Calculated properties

With PBEsol+DMFT, we obtain for tetragonal Sr$_2$CuNi$_3$P$_4$ (space group P$\bar{4}$m2) a largest lasting moment of a d shell in the paramagnet of 0.143 μB, a largest instantaneous moment of a d shell of 1.005 μB and a mass enhancement of the quasiparticles of 1.276.
Calculations on AmO2 (space group Fm-3m) (+2.25% biaxial strain in the (001) plane) with r2SCAN yield a volume of 13.3 Å³/atom. Experiment gives unstrained AmO2 (Fm-3m) a volume of 12.95 Å³/atom (diffraction).